DFT (PBEsol) run on CuAgP₄ (space group P2₁/c) finished: formation energy from the elements = -0.09 eV atom⁻¹
r²SCAN+U run on K₃CuO₃ (space group P1̄) finished: formation energy from the elements = -1.24 eV atom⁻¹
HSE06 hybrid DFT run on SbSe (space group P2₁/m) finished: calculated E_g = 0.52 eV
Meep, on r²SCAN with the gap of HSE06 run on Ni₂FeO₃ (space group Immm) finished: WGP extinction ratio at 193 nm = 22.0 dB, wire-grid polarizer transmittance at 193 nm = 27 %
r2SCAN meta-GGA run on Mg₂NbS₂F₃ (space group P6̄m2) finished: magnetic moment per atom = 0.00 μB per atom
r2SCAN meta-GGA run on Si₆BAs (space group R3m) finished: fully quasi-harmonic mean linear thermal expansivity at T = 300 K computed with r2SCAN = 3.8 ppm/K, absolute ratio of negative- to positive-Grüneisen mode contributions to thermal expansion at 300 K, calculated with r²SCAN = 9 %
HSEsol, of the electrons alone, at long wavelengths run on NaCaBr₅ (space group Pnma) finished: birefringence = 0.834, optical index n = 1.893
r2SCAN meta-GGA run on SnGeO₄ (space group I4₁/a) finished: mass per unit volume = 6.83 g/cm³, signed distance to the hull of all other phases (positive above) = 120 meV per atom, E_coh per atom = 4.81 eV atom⁻¹
r2SCAN meta-GGA run on Cu₃Rh₄O₈ (space group R3̄m) finished: mass per unit volume = 6.48 g/cm³, signed distance to the hull of all other phases (positive above) = 56 meV per atom, E_coh per atom = 4.52 eV atom⁻¹, total DOS at the Fermi energy = 0.11 per eV per atom
r2SCAN meta-GGA run on half-Heusler ZrRhSb finished: formation energy from the elements = -1.14 eV atom⁻¹
r²SCAN+rVV10 run on Sn₃As₄ (space group P4̄3m) finished: cell volume per atom = 27.5 Å³/atom
r2SCAN meta-GGA run on Ba₃Be₄Si₄B₄O₂₁ (space group P2₁) finished: magnetic moment per atom = 0.00 μB per atom
r2SCAN meta-GGA run on Zr₃N₂ (space group R3̄m), spin-orbit: if heavy finished: ρ(300 K) for 8 nm × 8 nm wire (r2SCAN, SOC-corrected where applicable) = 56.0 uOhm cm
PBEsol, with independent particles run on Lu₂Ir₅InB₂ (space group P4/mbm), gap: HSE06 finished: thickness giving an optical density (OD) of 3 at a wavelength of 193 nm = 47 nm, optical constant n of the film at a wavelength of 193 nm = 2.35, extinction coefficient κ of the film at a wavelength of 193 nm = 2.21
r²SCAN+rVV10 run on In₂SnTe₂Se₂ (space group P3̄m1) finished: calculated E_g = 0.35 eV
a thermal average over PBEsol's bands (fitted to HSE06's, with spin-orbit coupling) run on GaAlTeSe (space group P6₃mc), carriers: holes finished: hole conductivity effective mass (HSE06 bands) = 0.398 m_0
r²SCAN+rVV10 run on Na3Li2SrNbNiAs4 (space group Pm) finished: formation energy from the elements = -0.66 eV atom⁻¹
r2SCAN meta-GGA run on (130) Re₂RhB surface (space group Cmcm) finished: surface energy = 2.81 J/m^2
r2SCAN meta-GGA run on NiRh3Si8 (space group Pm-3m) finished: modulus of elasticity in shear = 49 GPa, modulus of elasticity = 133 GPa
r2SCAN meta-GGA run on CuPt-ordered InAlP2 (space group R3m) finished: mass per unit volume = 3.67 g/cm³, signed distance to the hull of all other phases (positive above) = 29 meV per atom, E_coh per atom = 3.72 eV atom⁻¹
r2SCAN meta-GGA run on Si3As4 (space group C2/m) finished: formation energy from the elements = -0.07 eV atom⁻¹
r²SCAN+rVV10 run on Ba2GaN2 (space group I4/mmm), (105) surface finished: E_vac − E_F = 2.52 eV
r²SCAN+U run on (101̄) Cu₂Nb₄O₁₁ surface (space group Cc) finished: surface energy = 0.85 J/m^2
Boltzmann equation in the hybrid HSE06 run on sulvanite-type copper tantalum sulfide, temperature: 300 finished: κ_l,avg (HSE06, T = 300 K) = 4.9 W/mK, HSE06-BTE phonon thermal conductivity at 300 K, minimised over all directions = 4.95 W/mK, ratio of maximum to minimum directional lattice thermal conductivity at 300 K from the Boltzmann transport equation with HSE06 = 1.00, HSE06-BTE average phonon linewidth normalized by frequency at 300 K = 2.81 %, κ_C/(κ_P + κ_C) at 300 K (phonon BTE, HSE06) = 1.99 %
DFT (PBEsol) run on (103) CaIrSi₂P surface (space group I4mm) finished: surface energy = 1.33 J/m^2
DFT (PBEsol) run on Na₃Ca₅Bi₆ (space group R3) finished: mass per unit volume = 5.81 g/cm³, signed distance to the hull of all other phases (positive above) = 61 meV per atom, total DOS at the Fermi energy = 0.56 per eV per atom
Boltzmann equation in the hybrid HSE06 run on galaxite (manganese aluminum oxide), temperature: 300 (remark: without scattering by spins) finished: direction-averaged lattice thermal conductivity κ_lat at 300 K from the HSE06 phonon BTE = 19.00 W/mK, HSE06-BTE phonon thermal conductivity at 300 K, minimised over all directions = 19.00 W/mK, ratio of maximum to minimum directional lattice thermal conductivity at 300 K from the Boltzmann transport equation with HSE06 = 1.00
r²SCAN with the gap of HSE06, with independent particles run on CuAlGeSiAs₄ (space group I4̄) finished: n_max at 1550 nm = 3.57
Ziman's formula (on r²SCAN's electron-phonon coupling, with PBEsol's spin-orbit correction) run on Co3SnGe2 (space group P-62m) finished: r2SCAN phonon-limited temperature coefficient of resistivity α at 300 K with any correction for spin-orbit coupling = 0.369 % per K
r²SCAN+rVV10 run on Al₆Si₆B₇N₇Se₆ (space group P3) finished: formation energy from the elements = -0.93 eV atom⁻¹
r2SCAN meta-GGA run on Mn3Fe (space group Pmmm) finished: cell volume per atom = 13.2 Å³/atom
r²SCAN+D4 run on germanium monotelluride (GeTe) (space group Cmc2₁) finished: formation energy from the elements = -0.02 eV atom⁻¹; vs experimental value: GeTe (R3m): formation enthalpy = -49.6 kJ/mol (at 298 K)